Computed values

hexagonal ordered Ge$_{0.75}$Si$_{0.25}$ (P$\bar{6}$m2) | GFN1-xTB (tight binding) | volume: 23.7 Å³/atom
In (Fm-3m) | PBE | volume: 27.6 Å³/atom [experimental value: In (I4/mmm): volume = 26.14 Å³/atom (diffraction)]
orthorhombic MgPbZr$_{2}$S$_{6}$ (Pmm2) | PET-MAD-S 1.6 (machine-learned potential) | volume: 28.0 Å³/atom
tetragonal TiNiSi$_{2}$ (P4/mmm) | PET-OMat-S (machine-learned potential) | volume: 12.8 Å³/atom
monoclinic ordered Ge$_{0.5}$Si$_{0.5}$O$_{2}$ (P2$_{1}$), +3% (001) biaxial strain | LDA | volume: 14.6 Å³/atom
Ge2Si5C5 (Cm), at 3 GPa | PBE | volume: 12.8 Å³/atom
trigonal Li$_{2}$PtC$_{2}$ (P$\bar{3}$m1) | PBE | volume: 13.6 Å³/atom
hexagonal cadmium(II) sulfide (P6$_{3}$mc) | Stillinger-Weber (force field) | volume: 24.8 Å³/atom [experimental value: CdS (F-43m): volume = 24.81 Å³/atom (diffraction)]
orthorhombic Pt$_{2}$NiGe$_{2}$ (Amm2), at p = 7.5 GPa | PBEsol | volume: 14.6 Å³/atom
tetragonal ordered AlP$_{0.5}$As$_{0.25}$Sb$_{0.25}$ (P$\bar{4}$2m) | LDA | volume: 22.5 Å³/atom
tetragonal ordered Sr$_{0.5}$Ca$_{0.5}$Zr$_{0.5}$Ti$_{0.5}$O$_{3}$ (I$\bar{4}$) | LDA | volume: 12.0 Å³/atom
hexagonal indium mononitride, +1% (0001) biaxial strain | GFN1-xTB (tight binding) | volume: 17.6 Å³/atom [experimental value: unstrained InN (P63mc): volume = 15.39 Å³/atom (diffraction)]
hexagonal WOSe (P$\bar{6}$m2), ε_[0001] = -1.5%, uniaxial | rev-vdW-DF2 | volume: 15.5 Å³/atom
rhombohedral Mg$_{4}$Zn$_{3}$O$_{7}$ (R$\bar{3}$m), ε_[1$\bar{1}$00] = +3%, uniaxial | r2SCAN | volume: 9.6 Å³/atom
rhombohedral lead metagermanate (R32) | PBE+D3 | volume: 13.6 Å³/atom [experimental value: PbGeO3 (R-3): volume = 17.08 Å³/atom (293 K, diffraction)]
tetragonal CaCu$_{2}$O$_{2}$ (I4$_{1}$/amd), ε_[110] = -1.6%, uniaxial | LDA | volume: 12.1 Å³/atom
orthorhombic Ba$_{2}$ZnS$_{3}$ (Pnma), -1.5% (001) biaxial strain | WC | volume: 25.2 Å³/atom [experimental value: unstrained Ba2ZnS3 (Pnma): volume = 26.74 Å³/atom (diffraction)]
orthorhombic Cr$_{2}$OSI$_{2}$ (Pmm2) | r2SCAN+rVV10 | volume: 23.2 Å³/atom
orthorhombic ordered GeZr$_{0.5}$Ti$_{0.5}$O$_{3}$ (Pmm2), at p = 3 GPa | PBEsol | volume: 12.7 Å³/atom
hexagonal Mg$_{2}$Ni (P6$_{2}$22) | EAM (force field) (remark: doubtful: it relaxed to a cell whose proportions differ from the given one's by over 8%) | volume: 19.2 Å³/atom [experimental value: volume = 17.25 Å³/atom (diffraction)]
tetragonal Mg$_{3}$Na$_{2}$P$_{2}$S (P4/mmm), -1.6% (001) biaxial strain | SevenNet-0 (machine-learned potential) | volume: 18.9 Å³/atom
rhombohedral GST-124 (R$\bar{3}$m), ε_[1$\bar{1}$00] = -1.5%, uniaxial | LDA | volume: 28.6 Å³/atom
tetragonal zinc monoselenide (P4/nmm) | LDA | volume: 20.5 Å³/atom [experimental value: ZnSe (F-43m): volume = 22.55 Å³/atom (diffraction)]
orthorhombic CuVSSe (Pmm2), -1% (001) biaxial strain | LDA | volume: 18.9 Å³/atom